formula; symmetry; system; measured; method; remark; atomic volume [Å³ per atom]
TaW3S5Te3; P3m1; -; -; r2SCAN+D3(BJ); -; 20.9
Pb₂S₅Se₃W₂; P3m1; at 2 GPa; -; r2SCAN+rVV10; -; 21.2
BaBiO₆PbSn; F-43m; -; -; DFT (r2SCAN); -; 15.2
MgNi₄Si₃Y₂; P-4m2; +0.5% biaxial strain in the (110) plane; -; SevenNet-l3i5 (machine-learned potential); -; 15.6
Cu₃La₂PtY₂; Cm; -; -; DFT-PBEsol; -; 22.5
Pt₂ScZn; Fm-3m; -; -; PET-MAD-S 1.6 (machine-learned potential); -; 15.8
C₂CoFeNi₄Zn₂; I4/mmm; -; -; DFT (r2SCAN); -; 10.3
B₃NbTa; Amm2; +1.5% uniaxial strain along [010]; -; DFT (r2SCAN); -; 10.1
Al₆MoRu₂; Fmmm; -1% biaxial strain in the (001) plane; -; SevenNet-l3i5 (machine-learned potential); -; 14.3
As₂Na₂Th; P-3m1; -; -; DFT (r2SCAN); -; 26.4
Pb3Sn2HgTe6; C2/m; -; -; DFT-PBEsol; -; 31.5
CoMn₄Nb; F-43m; -; -; hybrid DFT (HSE06); doubtful: the cell isn't fully relaxed; 17.1
SnTeS4; P1; -; -; r2SCAN+D3(BJ); -; 23.9
In₂S₂Se; R-3m; -; -; PET-MAD-S 1.6+D3(BJ) (machine-learned potential); -; 23.2
SrAg2S2; I41/amd; -; -; SevenNet-0 (machine-learned potential); -; 24.6
GaSiZr₆; P-6m2; -; -; DFT-PBEsol; -; 19.5
C2H8N4O3; P21/c; at 1.5 GPa; C2H8N4O3 (P21/c) at ambient pressure: volume = 8.65 Å³/atom (293 K, diffraction); HSE06+D3(BJ); -; 8.0
Ba₂IrO₆Pt; Fm-3m; -; -; DFT (r2SCAN); -; 13.5
O₂S; P4₂/mnm; -; O2S (Aea2): volume = 18.45 Å³/atom (143 K, diffraction); vdW-DF2; -; 11.8
MgMoN₂; P6₃/mmc; +0.5% uniaxial strain along [11-20]; unstrained MgMoN2 (P63/mmc): volume = 9.68 Å³/atom (298 K, diffraction); DFT (r2SCAN); -; 9.7
Al₂In₃N₂P₃; R3m; -; -; GAM; -; 19.8
Co₄Fe₃Si; I4/mmm; -; -; hybrid DFT (HSE06); -; 11.5
PS₂Sc₄Se; P2/m; +2% biaxial strain in the (100) plane; -; DFT-PBEsol; -; 18.4
Ba2CaCu2Tl2O8; I4/mmm; at 8 GPa; Ba2CaCu2Tl2O8 (I4/mmm) at ambient pressure: volume = 14.52 Å³/atom (diffraction); SG4; -; 13.5